Calculated properties

r²SCAN0 predicts that NaCl-type YbO (spin-paired calculation) has a calculated smallest direct gap of 1.79 eV and a mass density of 11.02 g/cc. In the lab, YbO (Fm-3m) shows a band gap of 0.25 eV (film, optical absorption).

HSE predicts that TlMgF3 [Pm-3m] has a calculated smallest direct gap of 5.35 eV.